First-principles data

[SevenNet-0 (machine-learned potential)] TaNbAs2P2 (space group Cm, No. 8) (remark: without LO-TO splitting): highest zone-center phonon = 324 cm-1
[r2SCAN0] ordered Sr0.5Ca0.5O (space group P4/mmm, No. 123): calculated band gap = 6.00 eV
[AM05] KCoF3 (potassium cobalt fluoride) (space group P4/mmm, No. 123), -2% [100] uniaxial strain: density of states within about 0.4 eV of the Fermi level = 0.699 states/eV per atom, largest spin moment on one atom = 2.620 μB, energy relative to the unstrained cell = 1.271 meV/atom, uniaxial stress, positive in tension = -2.069 GPa [experimental value: unstrained KCoF3 (P4/mmm): ordered moment 3.33 μB (powder, for Co, neutron diffraction)]
[LDA] Sc8InGaAl2N12 (space group P-1, No. 2): calculated band gap = 0.68 eV
[PBE+D3] CuSbF2Br2 (space group P4mm, No. 99), lattice fixed to that of CuSbF2Cl2: density of states within about 0.2 eV of the Fermi level = 0.090 states/eV per atom
[r2SCAN] SrSi6N8 (space group Imm2, No. 44), -1.5% [001] uniaxial strain: lattice constant a = 7.900 Å, lattice constant b = 9.309 Å, lattice constant c = 4.740 Å, density = 3.508 g/cm³, mean distance to the nearest neighbour = 1.773 Å, shortest distance from Si to its first shell of neighbours = 1.673 Å [experimental value: SrSi6N8 (Imm2): a = 7.855, b = 9.26, c = 4.801 Å (diffraction, on the paper's own axes)]
[PBEsol] RbNiCl3 (rubidium nickel chloride) (space group P63/mmc, No. 194), -1% (0001) biaxial strain: largest spin moment on one atom = 1.410 μB, energy relative to the unstrained cell = 0.950 meV/atom, mean in-plane stress, positive in tension = -0.476 GPa [experimental value: unstrained RbNiCl3 (hexagonal, P63/mmc): ordered moment 1.5 μB (for Ni, 4.2 K)]
[PBE] Zr3MnNi2Si6 (space group Immm): formation energy = -0.73 eV/atom
[r2SCAN] ordered Si0.5Ge0.5 (space group P21/m, No. 11), +2% (001) biaxial strain: volume = 22.1 Å³/atom
[PBEsol] YbMn2SbBi (space group P3m1, No. 156), +0.8% [0001] uniaxial strain: mean transverse strain = -0.279 %
[PW91] ordered Ta0.5Nb0.5Co3 (space group P-6m2, No. 187), +1.2% [0001] uniaxial strain: density of states within about 0.2 eV of the Fermi level = 0.921 states/eV per atom
[LDA] NiPtF6 (space group R-3, No. 148), -1.5% (0001) biaxial strain (remark: doubtful): electron effective mass = 5.88 m_e
[RPBE] Hf2NP (space group R-3m): calculated band gap = 0.00 eV
[PBE] Ag2Cu3AuSn2 (space group Pm, No. 6), -0.5% (001) biaxial strain: volume = 17.0 Å³/atom
[PBE] In2B2P3As (space group Pmm2, No. 25) (remark: doubtful: it includes the strain energy of another functional's geometry): formation energy = 0.09 eV/atom
[PBE] CdZnO2 (space group P4/mmm): volume = 12.0 Å³/atom